Crystal & Space group & Case & measured & Method & Remark & Result \\
\hline
rhombohedral Pb$_{2}$SeTe & R$\bar{3}$m & (11$\bar{2}$0) surface, 8.9 Å thick film & - & PBEsol & - & surface formation energy 0.34 J/m² \\
AlB3P2As2 & R3m & - & - & PBEsol & doubtful: it includes the strain energy of another functional's geometry & ΔH$_{f}$ -0.12 eV per atom \\
hcp Ni & P6$_{3}$/mmc & (0001) surface, 4.0 Å thick film & Ni (fcc, Fm-3m): work function 5 eV (photoelectric) & r2SCAN & doubtful: the cells may be in different spin or electronic states, so their differences needn't come from the stated change & electron work function 5.03 eV \\
TaN & P-62m & - & volume 11.34 Å³/atom (diffraction) & PBEsol & - & volume per atom 11.2 Å^3/atom \\
CsCl-type RhAl & - & (110) surface, 4.2 Å thick film & - & PBE & - & surface formation energy 1.95 J/m² \\
trigonal Pb$_{3}$SiC$_{2}$ & P3m1 & - & - & rev-vdW-DF2 & - & a 3.373 Å; lattice parameter c 12.62 Å; calculated density 8.995 g/cm³; average nearest-neighbor distance ⟨d$_{NN}$⟩ 2.264 Å; average layer spacing d$_{avg}$ 12.62 Å \\
orthorhombic TiSiO$_{4}$ & Cmmm & - & - & PBE & - & calculated largest spacing between adjacent energy levels near the Fermi level 1.067 eV; calculated energy gap between occupied and unoccupied states 1.067 eV \\
trigonal YScInN$_{3}$ & P3m1 & (11$\bar{2}$0) surface, 10.1 Å thick film & - & PBE & - & calculated E$_{g}$^dir 0.959 eV \\
Ge3Si & Cm & Ga substituting for Ge (site 2 of 6), 1 in 24 & - & GFN1-xTB (tight binding) & - & calculated energy gap between occupied and unoccupied states 0.000 eV \\
trigonal CdZnSe$_{2}$ & P3m1 & (11$\bar{2}$0) surface, 8.2 Å thick film & - & PBE & - & electron affinity 4.01 eV \\
orthorhombic SnSSe & Pmn2$_{1}$ & 2D slab, 1L & - & PBE+D3(BJ) & - & electron affinity 5.18 eV \\
monoclinic TiCoNiSi$_{6}$ & Cm & substitutional Cu on the Ni site, substitution level 1/4 & - & r2SCAN & doubtful: it includes the strain energy of another functional's geometry & substitution energy 1.59 eV \\